Simulation summary

Within GGA-PBEsol, Al3PN2 in Cmc21 is found to have a volume of 13.0 A^3/atom. Ga₄Se₃Te in P3m1 was studied in r2SCAN+rVV10, where its volume equals 26.0 A^3/atom. Experimentally, Ge (Fd-3m) has a volume of 22.63 Å³/atom (298 K, diffraction). Within MACE-MPA-0+D3(BJ) (machine-learned potential), hexagonal-diamond Ge in P63/mmc is found to have a volume of 23.0 A^3/atom. In experiments on unstrained Ge2N2O (Cmc21), the volume is 13.68 Å³/atom (diffraction). Within PET-OMat-S (machine-learned potential), Ge₂N₂O in Cmc2₁ (+3% [010] uniaxial strain) is found to have a volume of 14.5 A^3/atom. C₃NbTa₅ in Cm was studied in GGA-PBEsol, where its volume equals 13.6 A^3/atom. As measured, Te (P3121) has a volume of 34.00 Å³/atom (diffraction). Within PBE+rVV10L, trigonal Te in P3121 is found to have a volume of 33.4 A^3/atom. Cu2SeTe in P-6m2 (+0.8% uniaxial strain along [0001]) was studied in GGA-PBE, where its volume equals 19.1 A^3/atom. Within GGA-PBEsol, AlKTe₂ in I4/mcm (-2% equibiaxial strain in (001)) is found to have a volume of 30.2 A^3/atom. Cd₂SeTe in P3m1 was studied in GGA-PBE, where its volume equals 33.0 A^3/atom. InN₆Sc₅ in Cmmm (+1.5% equibiaxial strain in (100)) was studied in PET-OMAD-S (machine-learned potential), where its volume equals 11.6 A^3/atom. Within r²SCAN, As₆GaIn₆P in R3m is found to have a volume of 27.3 A^3/atom. Ga4PAs3 in I-42m was studied in GFN1-xTB (tight binding), where its volume equals 23.6 A^3/atom. Within PBE+D3(BJ), MoS₈W₃ in P-6m2 is found to have a volume of 17.4 A^3/atom. Within PET-OMat-S (machine-learned potential), Si₄TaTi₂Zr in Pmmm (external pressure of 16 GPa) is found to have a volume of 14.4 A^3/atom. AlGa₂InSb₄ in Pmm2 (external pressure of 2 GPa) was studied in GGA-PBEsol, where its volume equals 29.0 A^3/atom. Mg₂O₃Zn in P3m1 was studied in PET-OMat-S (machine-learned potential), where its volume equals 12.3 A^3/atom. NbPtS₂Se₂ in P2/m was studied in DFT-LDA, where its volume equals 19.9 A^3/atom. Within GGA-PBEsol, Ge₃Sn in R3m (+1% [0001] uniaxial strain) is found to have a volume of 25.9 A^3/atom. In experiments on PdCu (Pm-3m), the volume is 13.34 Å³/atom (diffraction). B2 PdCu in Pm-3m was studied in r²SCAN, where its volume equals 13.2 A^3/atom. Within GGA-PBEsol, Ti3Ru8Al in R3m is found to have a volume of 14.8 A^3/atom. Within GGA-PBEsol, CN₂Nb₂Ta in C2/m (external pressure of 8 GPa) is found to have a volume of 10.5 A^3/atom. As measured, SiPd (Pnma) has a volume of 14.51 Å³/atom (diffraction). SiPd in F-43m was studied in PET-OMAD-S (machine-learned potential), where its volume equals 19.5 A^3/atom. HfNbO₈Zr₂ in P-4m2 was studied in MACE-MPA-0 (machine-learned potential), where its volume equals 11.4 A^3/atom. Within GGA-PBE, B₂C₅Mn₂Nd₅ in Cmmm is found to have a volume of 15.9 A^3/atom. Experimentally, Ga3Sc (Pm-3m) has a volume of 17.17 Å³/atom (diffraction). Within PET-OMat-S (machine-learned potential), L12 Ga₃Sc is found to have a volume of 17.5 A^3/atom. YTaBr7Cl in P1 (+1.2% biaxial strain in the (100) plane) was studied in PET-OMat-S+D3(BJ) (machine-learned potential), where its volume equals 32.7 A^3/atom. Measurements on unstrained ZrSiO4 (I41/amd) find a volume of 10.88 Å³/atom (diffraction). Within rigid-ion Morse (force field), ZrSiO4 in I41/amd (+1.5% uniaxial strain along [001]) is found to have a volume of 11.0 A^3/atom. Fe₆SnZn in P2/m was studied in DFT-LDA, where its volume equals 12.3 A^3/atom. Within PET-MAD-S 1.6 (machine-learned potential), TiAlAs in Fdd2 is found to have a volume of 15.8 A^3/atom. Experiment gives unstrained ZnWO4 (P2/c) a volume of 11.03 Å³/atom (diffraction). Within GGA-PBE, monoclinic zinc tungstate (+1% equibiaxial strain in (001)) is found to have a volume of 11.6 A^3/atom. CdMnS2 in I-42d was studied in GGA-PBE, where its volume equals 23.3 A^3/atom. α-magnesium bismuthide was studied in PBEsol+D3(BJ), where its volume equals 26.2 A^3/atom.